Within PBE0@PBE, the (110) surface of chalcopyrite MgSiN2 [I-42d] (6.5 Å film) is found to have a computed bandgap energy of 4.38 eV. Experiment gives bulk MgSiN2 (wurtzite-type superstructure, orthorhombic, Pna21) a band gap of 5.6 eV (powder, X-ray absorption and emission spectroscopy).
A (11-20) slab of Zr2CN [R-3m] (t_film = 6.5 Å) was studied in PET-MAD-S 1.6 (machine-learned potential), where its specific surface energy equals 3.14 J m-2.
Within r²SCAN+rVV10, lithium magnesium nitride [P4_2/mmc] (remark: doubtful: it includes the strain energy of another functional's geometry) is found to have a formation energy of -0.79 eV atom⁻¹.
Within SevenNet-0 (machine-learned potential), Co3Pd2 [C2/m] is found to have a lowest Γ-point phonon frequency excluding acoustic modes (imaginary reported as negative) of 106.7 cm^-1.
Cl substituting for S (site 3 of 3) in Mo2S3Se [P3m1] (1 in 12) was studied in PBE+D3(BJ), where its substitutional energy equals 1.23 eV.
A (001) film of SrLaI4 (about 9 Å thick) was studied in revPBE+D3(BJ), where its electron work function equals 2.31 eV.
Within MACE-MPA-0 (machine-learned potential), Co4AgPd3 [R-3m] is found to have a bulk modulus K of 163 GPa.
A (001) slab of orthorhombic palladium monogermanide (t_film = 12.4 Å) was studied in GGA-PBE (remark: doubtful: it includes the strain energy of another functional's geometry), where its specific surface energy equals 1.17 J m-2.
kieserite-type MgH2SeO5 [C2/c] was studied in GGA-PBEsol, where its cell parameter a equals 6.868 Å, its lattice parameter b equals 8.222 Å and its cell parameter along the c axis equals 7.643 Å.
Within WC, a (010) slab of ordered W0.75Mo0.25 [Cmmm] (t_film = 6.7 Å) (remark: doubtful) is found to have a mean density of states in a window of roughly ±0.2 eV centred on EF of 0.877 states/eV per atom.
A two-dimensional (2D) nanosheet of zirconium ditelluride [P-3m1] (4 layers thick) was studied in PBE+D3(BJ), where its cleavage energy Ecl equals 0.63 J m-2.
Within EAM (force field), Fe3Ni2 [C2/m] is found to have a lowest Γ-point phonon frequency excluding acoustic modes (imaginary reported as negative) of 140.3 cm^-1.
Within GGA-PBE, substitutional Ge on the Si site (4-fold site) in LaPt2Si2 [P4/nmm] (dopant: Ge, 25%) is found to have a mean density of states in a window of roughly ±0.4 eV centred on EF of 0.511 states/eV per atom.
The (110) surface of B2 NiAl [Pm-3m] (8.1 Å film) was studied in GGA-PBEsol, where its electron work function equals 4.84 eV. When it is measured, the work function is 4.81 eV (CsCl structure (B2), (110) face, photoemission low-energy cutoff).
A (11-20) slab of TiCrC2 [R-3m] (t_film = 5.9 Å) was studied in GGA-PBE (remark: doubtful), where its mean density of states in a window of roughly ±0.2 eV centred on EF equals 0.582 states/eV per atom.
Within MACE-MPA-0 (machine-learned potential), ordered Na1.5Li1.5Sb [P3m1] is found to have a formation energy of -0.47 eV atom⁻¹.
WMoIrCo2Cu3 [Pm] was studied in PET-OMat-S (machine-learned potential), where its polycrystalline shear wave velocity equals 2.297 km/s and its Debye temperature (elastic) equals 328.1 K.
LuSc2N3 [P-3m1] was studied in SCAN (remark: doubtful: it includes the strain energy of another functional's geometry), where its formation energy equals -2.14 eV atom⁻¹.
Substitutional Si on the Al site in ordered MgAl0.5In0.5 [P2/m] (1 out of 8) was studied in GGA-PBE, where its mean density of states in a window of roughly ±0.4 eV centred on EF equals 0.383 states/eV per atom.
A sheet of HfSSe [P3m1] (2 layers) was studied in LDA (remark: doubtful), where its E_vac − E_VBM equals 5.93 eV.
Within r²SCAN, the (010) surface of AlH3 [Pnnm] (7.4 Å film) is found to have an E_vac − E_CBM of 3.80 eV.
Within WC, a (11-20) slab of AlBN2 [P3m1] (t_film = 8.6 Å) is found to have an E_vac − E_CBM of 2.34 eV.
InGaAl2P4 [Pm] was studied in GGA-PBEsol, where its mh* (harmonic average over directions) equals 0.359 mₑ.
Substitutional In on the Ir site in IrPt7 [Cmmm] (1 out of 4) was studied in GGA-PBEsol, where its mean density of states in a window of roughly ±0.4 eV centred on EF equals 1.363 states/eV per atom.
Within GGA-PBEsol, the (110) surface of TiMoNi4 [C2/m] (7.5 Å film) is found to have a computed bandgap energy of 0.00 eV.
Within GGA-PBEsol, Li substituting for Ga in Ga2Al3 [C2/m] (1 in 12) (remark: doubtful) is found to have a mean density of states in a window of roughly ±0.4 eV centred on EF of 0.367 states/eV per atom.
The neutral K vacancy in KRbAgAlF6 [F-43m] (40-atom simulation cell, with respect to the elemental phases) was studied in GGA-PBEsol, where its defect formation enthalpy ΔHf equals 4.61 eV.
PbZnS2 [R-3m] (under -4.5% of biaxial strain in the (0001) plane (on the ordered crystal's own axes)) was studied in rev-vdW-DF2, where its cell parameter a equals 3.749 Å and its cell parameter along the c axis equals 47.95 Å.
A (11-20) slab of anti-CdI2-type dititanium oxide (t_film = 8.9 Å) was studied in GGA-PBE, where its ⟨dNN⟩ equals 2.049 Å, its distance between the top and bottom atomic planes of the slab equals 7.274 Å and its minimum nearest-neighbour distance equals 1.966 Å.
Within LDA, NbW2MoSe8 [Pmm2] is found to have a mean density of states in a window of roughly ±0.4 eV centred on EF of 0.254 states/eV per atom.
titanium dioxide [P6_222] was studied in GGA-PBEsol, where its formation energy equals -3.03 eV atom⁻¹. Experimentally, TiO2 (tetragonal (γ)) has a formation enthalpy of -944 kJ/mol (298 K).
A two-dimensional (2D) nanosheet of 1T-TiSSe [P3m1] (5 layers thick) was studied in r²SCAN+SOC, where its total DOS at the Fermi energy equals 0.136 states/eV per atom.